First-principles data

Formula	Space group	Case	Functional	Remark	Result	experiment
Ir2Ni	No. 164	[11-20] axis strained uniaxially by -2%	MACE-MPA-0 (machine-learned potential)	-	volume 13.4 Å³ per atom	-
Rh3Zn	Pm-3m	-	HSEsol+SOC	-	volume 13.2 Å³ per atom	-
YPb2NbO6	No. 12	-	LDA	-	hole mass (harmonic mean over directions) 0.719 m_e	-
KNaI2Cl4	P-1	-	r2SCAN+D4	-	highest zone-centre vibration of the computed cell 265.5 cm⁻¹; energy of mixing from KICl2 and NaICl2 in the C2/c structure 2.458 meV/atom	-
LaIrAsO	No. 129	-	vdW-DF-C09	-	density of states within about 0.2 eV of the Fermi level 0.318 states/eV per atom	-
Se2I	No. 12	-	LDA	-	volume 29.4 Å³ per atom	-
NbAg3Au	Cm	-	PET-OMat-S (machine-learned potential)	-	transverse speed of sound in a polycrystal 1.633 km/s; elastic Debye temperature 210.4 K	-
Li4NCl	R-3m	-1% biaxial strain in the (0001) plane	LDA	-	computed smallest direct gap 2.071 eV	-
GaAlSTeSe	P1	-	MS2	doubtful: it includes the strain energy of another functional's geometry	energy of formation -0.69 eV per atom	-
Ca2Fe4B4ON	Cmmm	-	LDA	-	density of states within about 0.4 eV of the Fermi level 0.442 states/eV per atom; spin polarisation near the Fermi level -40.75 %; largest spin moment on one atom 1.498 μB	-
Ga4Sb3P	No. 215	-	HSE06	-	computed band gap 0.54 eV	-
ZnAlBO4	No. 82	at a pressure of 4 GPa	PBEsol	-	volume 9.9 Å³ per atom	-
Cd3Hg3Se2Te4	No. 21	-	SG4	-	transverse speed of sound in a polycrystal 1.398 km/s; elastic Debye temperature 147.0 K	-
La2Rh4FeNiB2	No. 139	-	PBEsol	-	elastic constant C13 108.5 GPa; elastic constant C33 279.9 GPa; elastic constant C44 48.26 GPa; largest spin moment on one atom 1.577 μB; Poisson's ratio (Hill average) 0.334; longitudinal speed of sound in a polycrystal 5.196 km/s	-
dicalcium cuprate (Ca2CuO3)	No. 71	[100] axis strained uniaxially by -3%	optB88-vdW	-	volume 12.4 Å³ per atom	unstrained Ca2CuO3 (Immm): volume 12.56 Å³/atom (diffraction)
Ni2AuGa	No. 123	-	HSE06	-	volume 13.0 Å³ per atom	-
SrPb3S4	No. 166	[1-100] axis strained uniaxially by +0.5%	PBEsol	-	computed smallest direct gap 0.764 eV	-
TaRh	No. 123	constrained to the VRh lattice	r2SCAN+SOC	-	density of states within about 0.2 eV of the Fermi level 0.593 states/eV per atom	-
ZrMoN	No. 129	at a pressure of 16 GPa	MACE-MPA-0 (machine-learned potential)	without LO-TO splitting	top optical phonon 615 cm⁻¹	-
sodium cadmium orthophosphate (NaCdPO4)	No. 82	-1.5% isotropic strain within the (100) plane	PBEsol	-	static permittivity 6.0	-
PbGe	No. 44	-	r²SCAN	-	lowest optical phonon at the zone centre (negative if imaginary) 18.46 cm⁻¹	-
Ti3MoSi2	No. 65	-	PET-OMAD-S (machine-learned potential)	-	lowest optical phonon at the zone centre (negative if imaginary) 174.8 cm⁻¹	-
NiAs-type NbS	P63/mmc	-3% biaxial strain in the (10-10) plane	HSE06	-	computed band gap 0.00 eV	-
AgCuHgSiS4	No. 82	-	PBEsol	-	elastic Debye temperature 254.3 K	-